## monoclinic ordered SnS1.5Se0.5 (space group Pm)
MACE-MPA-0+D3(BJ) (machine-learned potential) results
volume: 23.0 Å³ per atom

## Au3Cu (space group I4/mmm)
BEEF-vdW results
density of states within about 0.2 eV of the Fermi level: 0.292 states/eV per atom
mean Fermi velocity: 11.55 10⁵ m/s

## tetragonal Ca2Li5Al2 (space group P4/mmm)
DFT (PBEsol) results
remark: doubtful
density of states within about 0.2 eV of the Fermi level: 0.518 states/eV per atom

## tetragonal Ti2CoAl5 (space group P4/mmm)
LDA+SOC results
net moment: 0.05 μB per atom

## orthorhombic Fe3PdPtNi7 (space group Pmmm)
HSE12s results
remark: doubtful: the cell isn't fully relaxed
density of states within about 0.4 eV of the Fermi level: 0.282 states/eV per atom
spin polarisation near the Fermi level: -23.81 %
largest spin moment on one atom: 3.642 μB

## Mg3NbAu4 (space group P4/mmm)
MACE-MPA-0 (machine-learned potential) results
shear modulus (Hill average): 31.31 GPa
Young's modulus (Hill average): 84.38 GPa
elastic constant C11: 108.0 GPa
elastic constant C12: 79.88 GPa
elastic constant C13: 86.48 GPa
elastic constant C33: 109.1 GPa

## Sc3Zr3MnSb2 (space group P-62m), at 2 GPa
vdW-DF2 results
remark: doubtful: the result may owe much to the strain of another method's geometry
net moment: 0.00 μB per atom

## rhombohedral CaBi2ZrO6 (space group R3), at 8 GPa
RS-DDH results
calculated smallest direct gap: 4.587 eV
median energy of the optical transitions: 7.903 eV

## rhombohedral BaMgZn2 (space group R3m), +2% uniaxial strain along [0001]
TM results
density of states within about 0.2 eV of the Fermi level: 0.755 states/eV per atom
mean Fermi velocity: 4.049 10⁵ m/s

## rutile GeO2
GW (G0W0@PBE) results
calculated band gap: 3.26 eV
experimental value: band gap 4.68 eV (rutile, 10 K, optical absorption)

## tetragonal Pt4AuZn3 (space group I4/mmm)
vdW-DF2 results
remark: doubtful: it includes the strain energy of another functional's geometry
energy of formation: -0.38 eV per atom

## ZrPd5Ga (space group P4/mmm), +1% uniaxial strain along [001]
DFT-LDA results
density of states within about 0.2 eV of the Fermi level: 0.174 states/eV per atom